monoclinic MnRuGe (C2/m); r2SCAN; volumetric mass density: 9.10 g/cm^3; decomposition energy ΔEd (compound minus competing phases): 45 meV atom⁻¹; atomization energy per atom: 4.72 eV per atom; electronic density of states at the Fermi level N(EF): 0.39 per eV per atom
monoclinic Hf3ZrN (Pm), (001) slab; r2SCAN; specific surface energy: 2.17 J m-2
Ti3TaC (C2/m); r2SCAN; incompressibility: 162 GPa
hexagonal TiAuAl (P6_3/mmc); r2SCAN; volumetric mass density: 9.19 g/cm^3; decomposition energy ΔEd (compound minus competing phases): -33 meV atom⁻¹; atomization energy per atom: 4.46 eV per atom; electronic density of states at the Fermi level N(EF): 0.57 per eV per atom
Tl2HfTe3 (P21/m); r²SCAN+rVV10; incompressibility: 30 GPa
CoFeS4 (P21/c); r2SCAN; formation energy per atom: -0.47 eV per atom
NaCl-type indium monotelluride; r²SCAN+rVV10; minimum plasma frequency over polarization directions: 6.73 eV; intermediate principal plasma energy normalized to the largest: 1; planar-surface αs: 38 %; visible light transmittance of a film 10 nm thick: 29 %; negative of the ratio of the real to the imaginary part of the permittivity at 633 nm: 0.00; reflectivity R(λ = 633 nm): 29 %
orthorhombic Zr2Ga3 (Fdd2); r2SCAN; atomic volume: 17.9 Å³/atom [observed: volume 17.85 Å³/atom (diffraction)]
Sc3Ni2Ga9 (Immm); r2SCAN; atomic volume: 16.0 Å³/atom
CsCl-type LaAg (Pm-3m); r2SCAN; volumetric mass density: 7.37 g/cm^3; decomposition energy ΔEd (compound minus competing phases): 7 meV atom⁻¹; atomization energy per atom: 3.66 eV per atom; electronic density of states at the Fermi level N(EF): 0.74 per eV per atom
rock-salt silver fluoride (Fm-3m), no spin; r2SCAN; volumetric mass density: 7.06 g/cm^3; electronic density of states at the Fermi level N(EF): 0.085 per eV per atom [observed: AgF (Fm-3m): density 7.076 g/cm³ (293 K)]
tetragonal CsMg4P3 (P4/mmm), element: Mg; r²SCAN, harmonic; r2SCAN rms vibrational amplitude of Mg per Cartesian direction at 298 K: 0.104 Å